Computed values

Task: estimate the EAM (force field) result for monoclinic WMo3 [#10].
Answer: V/N 15.8 Å3/atom

Task: estimate the GGA-PBE result for orthorhombic ZrMoS2 [#25].
Answer: V/N 16.1 Å3/atom

Q: What does SevenNet-0 (machine-learned potential) give for GeSi3O8 [C2/m]?
A: The V/N is 8.4 Å3/atom.

Task: estimate the MACE-MPA-0 (machine-learned potential) result for GeGaSbS4 [I-4m2].
Answer: V/N 21.9 Å3/atom

Task: estimate the PW91 result for tetragonal Sr2HfSnO6 [#87].
Answer: V/N 14.0 Å3/atom

Q: What does PBE+D3(BJ) give for cubic Cd4Te3Se [#215] ((111) plane strained biaxially by -1.5%)?
A: The V/N is 33.0 Å3/atom.

Q: What does GGA-PBEsol give for rhombohedral NaCuTa2O6 [#146] (pressure: 2 GPa)?
A: The V/N is 11.2 Å3/atom.

Q: What does rigid-ion Morse (force field) give for tetragonal Ba2ZrTiO6 [#123] (Pmm2 starting configuration)?
A: The V/N is 13.8 Å3/atom.

As measured, Ag (Fm-3m) has a volume of 17.06 Å³/atom (diffraction).
Task: estimate the GGA-PBE result for cubic silver [#225].
Answer: V/N 17.8 Å3/atom

Q: What does r2SCAN meta-GGA give for hexagonal Cd3BiNAs2 [#187] (pressure: 6 GPa)?
A: The V/N is 24.3 Å3/atom.

Q: What does PET-OMAD-S+D3(BJ) (machine-learned potential) give for monoclinic ScGa2AlN4 [#6]?
A: The V/N is 11.6 Å3/atom.

In the lab, Ag2O (Pn-3m) shows a volume of 17.98 Å³/atom (diffraction).
Q: What does r2SCAN meta-GGA give for cuprite-type silver(I) oxide?
A: The V/N is 17.9 Å3/atom.

When VN (Fm-3m) at ambient pressure is measured, the volume is 8.79 Å³/atom (diffraction).
Task: estimate the GFN1-xTB (tight binding) result for tetragonal vanadium nitride [#129] (pressure: 2 GPa) (remark: doubtful).
Answer: V/N 8.2 Å3/atom

In experiments on KNbO3 (Amm2), the volume is 12.94 Å³/atom (diffraction).
Q: What does AM05 give for orthorhombic potassium niobate [#38]?
A: The V/N is 12.9 Å3/atom.

Task: estimate the GGA-PBE result for Ta7W [Im-3m].
Answer: V/N 17.9 Å3/atom

Experiment gives TiC (Fm-3m) a volume of 10.13 Å³/atom (diffraction).
Task: estimate the SCAN result for zinc-blende titanium carbide [#216].
Answer: V/N 13.1 Å3/atom

Q: What does MACE-MPA-0 (machine-learned potential) give for tetragonal MoRuN [#119]?
A: The V/N is 11.7 Å3/atom.

Task: estimate the r2SCAN+D3(BJ) result for Ca3PSb [Pmm2] (-0.75% biaxial strain in the (010) plane).
Answer: V/N 33.8 Å3/atom

Q: What does PET-OMat-S (machine-learned potential) give for RbAu3PI [P3m1]?
A: The V/N is 34.9 Å3/atom.

Q: What does PBE+U give for trigonal AgPtFeF6 [#163]?
A: The V/N is 14.2 Å3/atom.

Q: What does PBE+D3(BJ) give for monoclinic WMo3Se3Te5 [#6] ((001) plane strained biaxially by +1.5%)?
A: The V/N is 23.0 Å3/atom.

Measurements on NbC (Fm-3m) find a volume of 11.16 Å³/atom (diffraction).
Task: estimate the DFT-LDA result for cubic niobium monocarbide.
Answer: V/N 10.9 Å3/atom

Task: estimate the GGA-PBEsol result for Li12Mn4SO11 [Amm2] (+3% biaxial strain in the (010) plane) (remark: not the ground state).
Answer: V/N 11.0 Å3/atom

Q: What does rev-vdW-DF2 give for orthorhombic WMo3Te8 [#44]?
A: The V/N is 25.4 Å3/atom.

Q: What does GGA-PBEsol give for rhombohedral In4GaP2As3 [#160] ((11-20) plane strained biaxially by +0.5%)?
A: The V/N is 26.1 Å3/atom.

Q: What does GGA-PBEsol give for LaBiFe2O6 [R32] (at 5 GPa)?
A: The V/N is 10.9 Å3/atom.

Experiment gives unstrained ZnTe (F-43m) a volume of 28.08 Å³/atom (diffraction).
Q: What does bond-order (force field) give for cubic zinc telluride [#216] ((110) plane strained biaxially by -2%)?
A: The V/N is 26.9 Å3/atom.

Experiment gives unstrained MgV2O4 (Fd-3m) a volume of 10.66 Å³/atom (diffraction).
Task: estimate the CHGNet 0.3.0 (machine-learned potential) result for MgV2O4 [I41/amd] (+1% biaxial strain in the (001) plane).
Answer: V/N 11.3 Å3/atom

Q: What does PET-MAD-S 1.6 (machine-learned potential) give for monoclinic TiSi2O6 [#5]?
A: The V/N is 14.4 Å3/atom.

Task: estimate the GGA-PBEsol result for monoclinic In3GaAs2Sb2 [#8] ((010) plane strained biaxially by +2.4%).
Answer: V/N 30.8 Å3/atom

Measurements on unstrained ZrCo6Ge6 (P6/mmm) find a volume of 13.32 Å³/atom (diffraction).
Task: estimate the PET-MAD-S 1.6 (machine-learned potential) result for hexagonal ZrCo6Ge6 [#191] ((0001) plane strained biaxially by +1.5%).
Answer: V/N 13.2 Å3/atom

Q: What does PET-OMat-S (machine-learned potential) give for Mo6InS8 [R-3] (-1.5% biaxial strain in the (0001) plane)?
A: The V/N is 18.5 Å3/atom.